Within r²SCAN, Ca5GeP2 in Pnma is found to have a theoretical band gap of 0.55 eV. The (11-23) face of Li2NiMo3N6 in P6_3/mcm was studied in r²SCAN, where its specific surface energy equals 1.81 J/m². Within r²SCAN, Ti2GeO2 in C2/m is found to have a V/N of 12.2 A^3/atom. Ba3RhAs3 in P2_1/m (no spin) was studied in r²SCAN, where its V/N equals 31.8 A^3/atom. LaBiSnS5 in I4/mmm was studied in r2SCAN+rVV10, where its ρ equals 5.52 g/cc, its signed distance to the hull of all other phases (positive above) equals 325 meV/atom and its energy of cohesion equals 4.03 eV/atom. Within r2SCAN+rVV10, AuRuF7 in P2_1/c is found to have a ΔHf of -1.64 eV/atom. Sr3MgGeP4 in Pc was studied in r²SCAN, where its theoretical band gap equals 0.84 eV. Within r²SCAN, TbFe2SiC in C2/c is found to have a ΔHf of -0.37 eV/atom. Mn4SiO10 in P42/mnm was studied in r2SCAN+U, where its ρ equals 5.05 g/cc and its signed distance to the hull of all other phases (positive above) equals 33 meV/atom. Within r²SCAN, CuInO in Cc is found to have a V/N of 13.8 A^3/atom. CrTe in P6_3/mmc was studied in r²SCAN, where its V/N equals 23.6 A^3/atom. MgFe2Si4O12 in P-1 was studied in r2SCAN+U+rVV10, where its magnetic moment per atom equals 0.00 μB/atom. MnCoGa4 in P4/mmm was studied in r²SCAN (remark: the magnetic order is undecided), where its magnetic moment per atom equals 0.00 μB/atom. Experimentally, BiCoO3 (P4mm) has a band gap of 1.7 eV (tetragonal perovskite, powder, soft X-ray emission and absorption). tetragonal BiCoO3 in P4mm was studied in HSE, where its theoretical band gap equals 2.88 eV. MgTi2V2N5 in C2/m (double counting: fixed, bands: r2scan, kelvin: 600) was studied in r2SCAN+DMFT at 600 K with a fixed double counting, paramagnetic, where its energy gap from paramagnetic DMFT equals 0.0 eV, its largest long-lived local moment along one axis in paramagnetic DMFT equals 0.66 Bohr magnetons and its largest instantaneous local magnetic moment along one axis from DMFT equals 1.85 Bohr magnetons. Within r2SCAN+rVV10, HfRu2Se6 in Pbca is found to have a V/N of 19.5 A^3/atom. Within r2SCAN+rVV10, Ga2Te in C2/m is found to have a magnetic moment per atom of 0.00 μB/atom. RuO(PO4) in C2/c was studied in r²SCAN, where its V/N equals 12.1 A^3/atom. BeP2S6 in I-42d was studied in r²SCAN, where its ΔHf equals -0.43 eV/atom. Fe3Al2 in I4 was studied in GGA-PBEsol, where its V/N equals 11.9 A^3/atom. Within r²SCAN, Fe3VO6 in Pna2_1 is found to have a theoretical band gap of 0.29 eV. When MgF2 (P42/mnm) is measured, the formation enthalpy is -263.5 kcal/mol (single crystal, 298 K). Within r²SCAN, MgF2 in Pn-3m is found to have a ΔHf of -3.60 eV/atom. Within r²SCAN, Cu2TiO4 in Imma is found to have a ferromagnetic stabilization energy relative to the lowest competing magnetic order of 14.8 meV per magnetic atom. Co3Cu5 in P4/mmm was studied in r²SCAN, where its ΔHf equals 0.04 eV/atom. CuMoS2 in P2/c was studied in r2SCAN+rVV10, where its magnetic moment per atom equals 0.00 μB/atom. Within r²SCAN, YHf3N3 in R-3m is found to have a ΔHf of -1.70 eV/atom. Zr2OSe3 in P2_1/m was studied in r2SCAN+rVV10, where its ρ equals 5.57 g/cc, its signed distance to the hull of all other phases (positive above) equals 25 meV/atom and its energy of cohesion equals 5.92 eV/atom. Within r²SCAN, Ba2RuNbO6 in Pm-3m is found to have a V/N of 13.4 A^3/atom. Within r2SCAN+rVV10, Y2ZnNiSe5 in P1 is found to have a ΔHf of -1.41 eV/atom. CuGaVO5 in Pnma (transition: Néel) was studied in HSE06 fit to orders, where its mean-field Néel temperature T_N from HSE06 energy mapping equals 30 K, its θCW (HSE06, fit to magnetic configurations) equals -28 K, its magnon bandwidth W from a fit to HSE06 energies of magnetic configurations equals 16 meV and its magnon speed from a fit to HSE06 energies of magnetic configurations equals 7.5 km/s. Within r²SCAN, V5Fe2Si in Pn-3m is found to have a magnetic moment per atom of 0.37 μB/atom. Experiment gives FeTe (P4/nmm) an ordered moment of 2 μB (for Fe, approximate value, slight excess Fe, neutron diffraction). FeTe in P2/c was studied in r²SCAN, where its largest atomic magnetic moment equals 3.18 Bohr magnetons, its net magnetization equals 0.00 T, its absolute value of the spin polarization at EF equals 0.00 % and its ferromagnetic stabilization energy relative to the lowest competing magnetic order equals -115.6 meV per magnetic atom.